First-principles data

According to r²SCAN, zinc-blende beryllia has a total magnetic moment per atom of 0.00 μ_B/atom.
At the r2SCAN+rVV10 level, In2BiTe (R-3m, no. 166) shows an incompressibility of 51 GPa.
At the r²SCAN level, Y166 (P6/mmm, no. 191) shows an average volume per atom of 19.8 Å³ per atom.
According to r²SCAN, Hf9W4B (P63/mmc) has a surface energy of the most stable facet and termination of 1.95 J/m².
According to r2SCAN+rVV10, ZnGeAsP (I212121, no. 24) has an interband spacing to the next-higher band at the electron band edge of 0.07 eV, a smallest energy separation to the next band among states near the valence band maximum of 0.01 eV, a minimum eigenvalue of the hole effective-mass tensor of 0.35 m_e, a largest principal effective mass of holes of 0.38 m_e, a depth of the highest opposite-spin valence state below the valence band maximum of 0.00 eV and a splitting between the top two valence bands at the VBM of 0.04 eV.
According to r2SCAN+rVV10, chalcopyrite copper aluminum telluride has an E_form of -0.40 eV atom⁻¹.
At the r2SCAN+U level, a neutral O vacancy (V_O) in Li5Ni2Fe5O12 (C2, no. 5) shows a vacancy-induced Δμ_tot of 2 μ_B.
According to r2SCAN+rVV10, InSbTe3 (R3m, no. 160) has an incompressibility of 31 GPa.
At the r²SCAN level, ZrCo4Al (F-43m, no. 216) shows a maximum local moment m_max of 1.59 μ_B, a magnetization of 0.80 T, a magnitude of the spin polarization at the Fermi level of 51 % and an energy change from FM to the most stable non-FM ordering of 43 meV per magnetic atom.
At the r²SCAN level, Os2BeGa (Fm-3m) (no spin) shows a G of 101 GPa and a Young's modulus of elasticity of 270 GPa.
At the PBEsol level, a Zr5N2(112) slab (C2/c, no. 15) shows an E_vac − EF of 3.76 eV.
At the r2SCAN+rVV10 level, TiGe8As7Te20 (P1, no. 1) shows a D_calc of 6.21 g/cm^3, a signed distance to the hull of all other phases (positive above) of 42 meV per atom and an E_coh per atom of 3.09 eV atom⁻¹.
According to r²SCAN, GaHf4N3 (P63/mmc, no. 194) has a G of 132 GPa and a Young's modulus of elasticity of 327 GPa.
According to band alignment in G0W0 (on r2SCAN's bands), the (0001) surface of ilmenite-type ZnSnO3 (R-3) has an E_vac − E_CBM (G_0W_0) of 4.60 eV.
According to G0W0@r2SCAN, tetragonal barium peroxide has a calculated fundamental band gap from G₀W₀ of 4.73 eV.
At the r2SCANh level, Cs6Mn3Cl14 (P3, no. 143) (remark: the magnetic order is undecided) shows a total magnetic moment per atom of 0.57 μ_B/atom.
At the r²SCAN level, a chalcopyrite-type ZGP(001) slab shows a surface energy σ of 1.00 J/m².
According to r2SCAN+rVV10, Rb2Al2Sb3 (C2/m, no. 12) has a total magnetic moment per atom of 0.00 μ_B/atom.
According to PBEsol, an α-tungsten monoboride(110) slab has a surface energy σ of 2.77 J/m².
At the r²SCAN level, Sc3GeSe2 (Immm) shows a D_calc of 4.90 g/cm^3, a signed distance to the hull of all other phases (positive above) of -20 meV per atom, an E_coh per atom of 5.10 eV atom⁻¹ and an electronic density of states at the Fermi level N(EF) of 0.31 per eV per atom.
At the r²SCAN level, CdI2-type titanium ditelluride shows an average volume per atom of 28.8 Å³ per atom. Experiment gives TiTe2 (P-3m1) a volume of 26.76 Å³/atom (diffraction).
According to r2SCAN+rVV10, HgTl2Te (R-3m, no. 166) has an E_form of -0.23 eV atom⁻¹.
According to r²SCAN, antiperovskite Fe3CuN has a D_calc of 7.51 g/cm^3, a signed distance to the hull of all other phases (positive above) of 70 meV per atom, an E_coh per atom of 4.54 eV atom⁻¹ and an electronic density of states at the Fermi level N(EF) of 0.63 per eV per atom.
At the r²SCAN level, V5Al2C3 (R-3m) shows an average volume per atom of 11.2 Å³ per atom.
According to r²SCAN, SrPd2In (P63/mmc, no. 194) has a total magnetic moment per atom of 0.00 μ_B/atom.
At the r²SCAN level, Pb16AuZr15O48 (P1, no. 1) shows an incompressibility of 93 GPa.
According to r2SCAN+D4, for its lowest face, Y3N2 (R-3m, no. 166) has a surface energy γ of 1.12 J/m² and an electron work function of 3.54 eV.
At the DD-RSH-CAM with spin-orbit coupling level, cristobalite-type germania (P41212, no. 92) shows a calculated E_gap of 8.19 eV. Experiment gives GeO2 (rutile, P42/mnm) a band gap of 4.68 eV.
At the RPBE level, the (0001) surface of MnPd5 (P-62m) (remark: on the MnPd2 side of (0001), next to Mn and Pd) shows a DFT-RPBE O2 dissociation barrier relative to the adsorbed molecule of 0.358 eV and a final-state energy EFS for O2 dissociation (adjacent fragments, RPBE) of -1.96 eV.
According to r2SCAN+rVV10, a CuHg2Te3(130) slab (Imm2, no. 44) has a surface energy σ of 0.36 J/m².
At the r2SCAN+U level, PrFeGe2O7 (P21/c, no. 14) shows an average volume per atom of 12.8 Å³ per atom.
At the r2SCAN+rVV10 level, Tl2Cu2Zr3Se8 (C2/m, no. 12) shows a D_calc of 6.57 g/cm^3, a signed distance to the hull of all other phases (positive above) of -4 meV per atom and an E_coh per atom of 4.64 eV atom⁻¹.